First-principles data

Q: What does r²SCAN+rVV10 give for spinel Y2CdS4(100)?
A: The E_surf is 0.8 J m⁻².

Q: What does r²SCAN+rVV10 give for trigonal RuVN [P3m1]?
A: The magnetic moment is 0.0 Bohr magnetons per atom.

Task: estimate the r2SCAN result for cubic CaPd6Bi [Fm-3m].
Answer: average volume per atom 17 A^3/atom

Q: What does r2SCAN give for rhombohedral perovskite KNbO3?
A: The average volume per atom is 13 A^3/atom.
In experiments on KNbO3 (P4mm), the volume is 12.98 Å³/atom (diffraction).